Na3Co(CO3)(PO4) (P21/m): theory against experiment

### Volume
| source | value | notes |
|---|---|---|
| r2SCAN+U | 11.52 Å³/atom | calculated |
| experiment | 11.65 Å³/atom | 300 K, diffraction |